ZnCd2C3N6 in C2/m, monoclinic (biaxial ε_∥ = +2%, (010) plane) was studied in optPBE-vdW, where its atomic volume equals 13.1 A^3/atom.

LiVS3 in Cm, monoclinic was studied in r2SCAN+D3(BJ)-ATM (remark: without LO-TO splitting), where its highest optical phonon frequency at Γ equals 557 1/cm.

Within DFT (PBEsol), LaIrSi in P4/nmm, tetragonal is found to have a C44 of 32.94 GPa, a Hill-averaged Poisson ratio of 0.236, a longitudinal acoustic velocity (polycrystalline average) of 3.854 km s⁻¹, a transverse sound velocity v_t of the polycrystalline aggregate of 2.264 km s⁻¹ and a Θ_D (elastic) of 272.5 K. Measurements on LaIrSi (P213) find a Debye temperature of 205 K (polycrystal, calorimetric, T^3 term of the low-temperature heat capacity).

Within DFT (PBEsol), AuRhO2 in R-3m is found to have a C33 of 380.0 GPa, a C44 of 32.10 GPa, a Hill-averaged Poisson ratio of 0.382, a longitudinal acoustic velocity (polycrystalline average) of 4.848 km s⁻¹, a transverse sound velocity v_t of the polycrystalline aggregate of 2.117 km s⁻¹ and a Θ_D (elastic) of 306.7 K.

Pd3Au in I4/mmm, tetragonal was studied in DFT-LDA (remark: doubtful), where its density of electronic states g(E) within roughly 0.2 eV on either side of the Fermi level equals 1.656 states/eV per atom and its average Fermi velocity equals 2.363 10⁵ m/s.

Within N12, SrPbP in P4/nmm, tetragonal (3 GPa) is found to have a density of electronic states g(E) within roughly 0.2 eV on either side of the Fermi level of 0.239 states/eV per atom.

NiMoO3 in R-3 (+2% biaxial strain in the (0001) plane) was studied in DFT (PBEsol), where its density of electronic states g(E) within roughly 0.2 eV on either side of the Fermi level equals 0.435 states/eV per atom, its near-E_F spin polarization equals 20.01 %, its largest atomic spin magnetic moment equals 1.088 μ_B, its strain energy E_s equals 6.982 meV per atom and its mean in-plane normal stress in the tension-positive convention equals 5.365 GPa.

Ca2PH in P-3m1, trigonal was studied in HSE06 hybrid DFT (remark: without LO-TO splitting), where its highest optical phonon frequency at Γ equals 552 1/cm.

Within r2SCAN meta-GGA, BeSnPAs in I2_12_12_1, orthorhombic is found to have an E_form of -0.27 eV atom⁻¹.

Within PET-OMAD-S (machine-learned potential), HfTaW4 in Cmmm, orthorhombic is found to have an E_form of -0.04 eV atom⁻¹.

Within LAK, ordered Mg0.75Zn0.25O in Pmmm, orthorhombic ([010] axis strained by -3%, remaining dimensions unchanged) is found to have a calculated direct gap E_g,dir of 4.899 eV.

Within DFT (PBEsol), BaCa2I5Br in Cm, monoclinic (remark: doubtful) is found to have a CBM effective mass of 0.70 m_e.